DFT results

Compound & Space group & Case & Functional & Remark & Result & experiment \\
\hline
(11-20)-oriented rhombohedral carborundum surface & R3m, No. 160 & against: water & HSE06, as a correction to r2SCAN+rVV10 & - & HSE06-calculated ionization energy (IE) 6.31 eV; electron affinity χ calculated with HSE06 3.42 eV & SiC (6H, P63mc): electron affinity = 3.7 eV (300 K); SiC (cubic, F-43m): ionisation energy = 7 eV (photoemission threshold) \\
orthorhombic MnTi7O16 & Pmm2, No. 25 & - & r²SCAN & the magnetic order is undecided & maximum atomic magnetic moment μ_max 2.49 μ_B; magnetisation μ0M 0.13 T; lowest energy among non-FM spin configurations, referenced to FM 0.0 meV per magnetic atom & - \\
triclinic Li10Mg9Ta4O24 & P1, No. 1 & - & r²SCAN & - & mean atomic volume 9.5 Å3/atom & - \\
orthorhombic TcCd7As16 & I222, No. 23 & - & r2SCAN+rVV10 & - & net magnetization 0.00 μB/atom & - \\
monoclinic RbNb3O7(O2) & C2/m, No. 12 & - & G0W0@r2SCAN & - & calculated electronic energy gap Eg in the G0W0 approximation 4.11 eV & - \\
monoclinic MnTiN2 & P2/c, No. 13 & - & r²SCAN & - & K0 194 GPa & - \\
orthorhombic RaSi & P212121, No. 19 & - & HSE06 & - & calculated smallest direct gap 0.25 eV & - \\
cubic Co6Sn2B & Fm-3m, No. 225 & - & r²SCAN & - & K0 167 GPa & - \\
trigonal Zr12CdTlC6Te4 & P3, No. 143 & - & r²SCAN & - & K0 129 GPa & - \\
BiSeS & Cmc21 & (132) surface & r2SCAN+rVV10 & - & surface energy per unit area 0.47 J/m² & - \\
LaMgNF2 & P4/mmm & - & r²SCAN & - & K0 119 GPa & - \\
BaIn2O4 & Pnma & - & r²SCAN & - & volumetric mass density 7.20 g/cm³; energy relative to the most stable decomposition products -18 meV per atom; atomization energy per atom 4.77 eV atom⁻¹ & - \\
Bi10Ge4O23 & P1 & - & HSEsol & - & formation energy per atom -1.38 eV atom⁻¹ & - \\
orthorhombic Ta4Ni2Pt3 & Imm2, No. 44 & - & r²SCAN & - & volumetric mass density 17.35 g/cm³; energy relative to the most stable decomposition products 70 meV per atom; atomization energy per atom 6.96 eV atom⁻¹; density of states at the Fermi energy 0.62 per eV per atom & - \\
tetragonal FeAl3Sb4 & P-4m2, No. 115 & - & r²SCAN & - & formation energy per atom -0.07 eV atom⁻¹ & - \\
rhombohedral silver chromium diselenide & R3m, No. 160 & - & HSE06 & - & calculated bandgap 1.25 eV & band gap = 0.5 eV (ordered layered phase, single crystal, optical conductivity from reflectivity) \\
Lu2MoO6 & C2/c & neutral O vacancy & r²SCAN & - & total magnetic moment difference (cell with one vacancy minus perfect cell) 2 μ_B & - \\
orthorhombic K3Cu2GeP3 & Cmcm, No. 63 & - & r²SCAN & - & mean atomic volume 23.1 Å3/atom & - \\
tetragonal MgCd2Zn2Se5 & I-4m2, No. 119 & - & HSE06 & - & calculated smallest direct gap 2.09 eV; calculated band gap including spin-orbit coupling 1.96 eV & - \\
tetragonal CsSr2Ni2Ir4Ge2Si2As2 & I4/mmm, No. 139 & - & r²SCAN & - & formation energy per atom -0.68 eV atom⁻¹ & - \\
tetragonal CaSb2O4 & P42/mbc, No. 135 & - & HSE06 & - & calculated smallest direct gap 3.60 eV; calculated band gap including spin-orbit coupling 3.58 eV; volumetric mass density 4.34 g/cm³; energy relative to the most stable decomposition products 47 meV per atom & - \\
triclinic barium bismuth titanate & P1, No. 1 & - & r²SCAN & - & mean atomic volume 13.4 Å3/atom & - \\
Mo36B36H & I-4m2 & no spin & r²SCAN & - & mean atomic volume 10.2 Å3/atom & - \\
pyrochlore europium hafnate & - & - & the Hubbard-I limit (on PBEsol, with multiplets scaled to measurement) & - & f-ion oxidation state (Hubbard-I) 3; energy to transfer an electron from the valence band to the f shell (Hubbard-I) 3.1 eV & - \\